Simulation summary

compound & space group & case & theory & remark & result & experimental value \\
\hline
Ta2W2Se5Te3 & P3m1, #156 & (0001) biaxial strain, ε = -1.5% & PBE+D3(BJ) & - & length of lattice vector a 3.356 Å; length of lattice vector c 26.54 Å; density ρ 9.666 g/cc; mean distance to the closest neighbouring atom 2.631 Å; shortest bond length from Se to its first coordination sphere 2.539 Å; d_max from Se to its first coordination shell 2.580 Å & - \\
1T-PtSe2 & P-3m1 & +1.5% biaxial strain in the (0001) plane & PBE+D3(BJ) & - & length of lattice vector a 3.828 Å; length of lattice vector c 4.723 Å; density ρ 9.780 g/cc; mean distance to the closest neighbouring atom 2.539 Å; shortest bond length from Se to its first coordination sphere 2.539 Å; d_max from Se to its first coordination shell 2.539 Å & unstrained PtSe2 (CdI2 type (C6), P-3m1): a = 3.72, c = 5.06 Å; unstrained PtSe2 (P-3m1): density = 9.53 g/cm³ \\
LiSb2 & Cmcm, #63 & (100) biaxial strain, ε = -0.75% & GGA-PBEsol & - & length of lattice vector a 4.106 Å; lattice constant b 16.57 Å; length of lattice vector c 4.142 Å; density ρ 5.902 g/cc; mean distance to the closest neighbouring atom 2.976 Å; shortest bond length from Li to its first coordination sphere 2.918 Å & - \\
ordered Sn0.25Si0.75O2 & Pmmm, #47 & (001) biaxial strain, ε = +2% & GGA-PBEsol & - & length of lattice vector a 2.872 Å; lattice constant b 6.282 Å; length of lattice vector c 6.184 Å; density ρ 4.925 g/cc; mean distance to the closest neighbouring atom 1.834 Å; shortest bond length from Si to its first coordination sphere 1.753 Å & - \\
NaBaTiBiO6 & F-43m, #216 & - & r2SCAN meta-GGA & - & length of lattice vector a 8.096 Å; density ρ 6.424 g/cc; mean distance to the closest neighbouring atom 2.154 Å; shortest bond length from Na to its first coordination sphere 2.863 Å; d_max from Na to its first coordination shell 2.863 Å & - \\
γ-MgH2 & - & - & GGA-PBE & - & length of lattice vector a 4.496 Å; lattice constant b 5.432 Å; length of lattice vector c 4.919 Å; density ρ 1.455 g/cc; mean distance to the closest neighbouring atom 1.914 Å; shortest bond length from Mg to its first coordination sphere 1.914 Å & a = 4.521, b = 5.438, c = 4.934 Å (295 K, powder diffraction, on the paper's own axes); MgH2 (tetragonal, P42/mnm): density = 1.45 g/cm³ (298 K) \\
InAl3Sb4 & Amm2 & +2% uniaxial strain along [001] & GGA-PBE & - & length of lattice vector a 4.448 Å; lattice constant b 8.902 Å; length of lattice vector c 12.89 Å; density ρ 4.442 g/cc; mean distance to the closest neighbouring atom 2.722 Å; shortest bond length from Sb to its first coordination sphere 2.686 Å & - \\
NaLaSn2O6 & P4/mmm, #123 & at 9 GPa & GGA-PBE & doubtful & length of lattice vector a 3.982 Å; length of lattice vector c 8.096 Å; mean distance to the closest neighbouring atom 2.153 Å; Sn-site bond length averaged over the 6 nearest neighbours 2.016 Å & - \\
MoP2 & C2/m, #12 & uniaxially strained by +2% along [010] & GGA-PBEsol & - & length of lattice vector a 8.430 Å; lattice constant b 3.189 Å; length of lattice vector c 7.416 Å; density ρ 6.028 g/cc; mean distance to the closest neighbouring atom 2.384 Å; shortest bond length from P to its first coordination sphere 2.201 Å & MoP2 (C2/m): c = 7.472 Å (X-ray diffraction, on the paper's own axes) \\
Na3TaNb2O9 & P-3m1 & at 10 GPa & GGA-PBE & - & length of lattice vector a 5.533 Å; length of lattice vector c 6.777 Å; density ρ 5.358 g/cc; mean distance to the closest neighbouring atom 2.116 Å; shortest bond length from Na to its first coordination sphere 2.759 Å; d_max from Na to its first coordination shell 2.776 Å & - \\
defect chalcopyrite CdIn2Te4 & I-4, #82 & uniaxially strained by +0.8% along [001] & GGA-PBEsol & - & length of lattice vector a 6.216 Å; length of lattice vector c 12.52 Å; density ρ 5.853 g/cc; mean distance to the closest neighbouring atom 2.809 Å; shortest bond length from Cd to its first coordination sphere 2.821 Å; d_max from Cd to its first coordination shell 2.821 Å & unstrained CdIn2Te4 (I-4): a = 6.205, c = 12.401 Å (X-ray diffraction); unstrained CdIn2Te4 (defect chalcopyrite, I-4): density = 5.9 g/cm³ \\
SrCaRuO4 & I4mm, #107 & - & GGA-PBE & - & length of lattice vector a 3.848 Å; length of lattice vector c 12.61 Å; density ρ 5.209 g/cc; mean distance to the closest neighbouring atom 2.089 Å & - \\
wurtzite MgO & - & (0001) biaxial strain, ε = +2.25% & GGA-PBE & - & length of lattice vector a 3.386 Å; length of lattice vector c 4.857 Å; density ρ 2.775 g/cc; mean distance to the closest neighbouring atom 1.997 Å; shortest bond length from O to its first coordination sphere 1.997 Å; d_max from O to its first coordination shell 2.022 Å & unstrained MgO (periclase, Fm-3m): density = 3.6 g/cm³ (specific gravity) \\
LiAgTa2O6 & R32, #155 & - & GGA-PBEsol & - & length of lattice vector a 5.349 Å; length of lattice vector c 13.79 Å; density ρ 8.350 g/cc; mean distance to the closest neighbouring atom 2.026 Å; shortest bond length from Ag to its first coordination sphere 2.276 Å; d_max from Ag to its first coordination shell 2.276 Å & - \\
Hf8Al4CN3 & P-3m1 & +4.5% biaxial strain in the (0001) plane & GGA-PBEsol & - & length of lattice vector a 3.329 Å; length of lattice vector c 27.51 Å; density ρ 9.998 g/cc; mean distance to the closest neighbouring atom 2.436 Å; shortest bond length from Hf to its first coordination sphere 2.261 Å; d_max from Hf to its first coordination shell 2.277 Å & - \\
pyrargyrite (Ag3SbS3) & - & (0001) biaxial strain, ε = -2.4% & GGA-PBEsol & - & length of lattice vector a 10.38 Å; length of lattice vector c 9.494 Å; density ρ 6.088 g/cc; mean distance to the closest neighbouring atom 2.414 Å; shortest bond length from Sb to its first coordination sphere 2.503 Å; d_max from Sb to its first coordination shell 2.503 Å & unstrained Ag3SbS3 (pyrargyrite, R3c): a = 11.052, c = 8.718 Å (299 K, X-ray diffraction), density = 5.8506 g/cm³ (299 K, X-ray density) \\
SnZnO2 & P21/m, #11 & - & PBE+D3(BJ) & - & length of lattice vector a 4.809 Å; lattice constant b 3.436 Å; length of lattice vector c 7.395 Å; density ρ 5.959 g/cc; mean distance to the closest neighbouring atom 2.050 Å; angle β between the conventional lattice vectors a and c 99.81 deg & - \\
YSc5N6 & P2/m, #10 & - & GGA-PBEsol & - & length of lattice vector a 5.565 Å; lattice constant b 3.212 Å; length of lattice vector c 7.864 Å; density ρ 4.699 g/cc; mean distance to the closest neighbouring atom 2.240 Å; angle β between the conventional lattice vectors a and c 90.02 deg & - \\
SnSi7 & R3m & - & GGA-PBEsol & - & length of lattice vector a 3.932 Å; length of lattice vector c 38.74 Å; density ρ 3.028 g/cc; mean distance to the closest neighbouring atom 2.374 Å & - \\
mu-Nb7Co6 & - & (0001) biaxial strain, ε = +1.5% & GGA-PBE & - & length of lattice vector a 5.046 Å; length of lattice vector c 25.75 Å; density ρ 8.810 g/cc; mean distance to the closest neighbouring atom 2.550 Å; shortest bond length from Co to its first coordination sphere 2.458 Å; d_max from Co to its first coordination shell 3.041 Å & - \\
Hf3Ta2S2Se8 & Cm, #8 & (010) biaxial strain, ε = -1% & PBE+D3(BJ) & - & length of lattice vector a 21.83 Å; lattice constant b 3.579 Å; length of lattice vector c 8.631 Å; density ρ 8.040 g/cc; mean distance to the closest neighbouring atom 2.575 Å; shortest bond length from Hf to its first coordination sphere 2.493 Å & - \\
Cd3HgS2Se2 & Pmm2, #25 & (100) biaxial strain, ε = -0.75% & GGA-PBEsol & - & length of lattice vector a 4.254 Å; lattice constant b 4.191 Å; length of lattice vector c 11.81 Å; density ρ 5.995 g/cc; mean distance to the closest neighbouring atom 2.562 Å; shortest bond length from Hg to its first coordination sphere 2.554 Å & - \\
Gd3Al5SnO14 & P321, #150 & - & PBE+U & - & length of lattice vector a 8.044 Å; length of lattice vector c 5.047 Å & - \\
NaYPd10 & P6/mmm & +1.6% uniaxial strain along [0001] & GGA-PBEsol & - & length of lattice vector a 5.187 Å; length of lattice vector c 8.925 Å; density ρ 9.390 g/cc; mean distance to the closest neighbouring atom 2.692 Å; shortest bond length from Na to its first coordination sphere 2.995 Å; d_max from Na to its first coordination shell 2.995 Å & - \\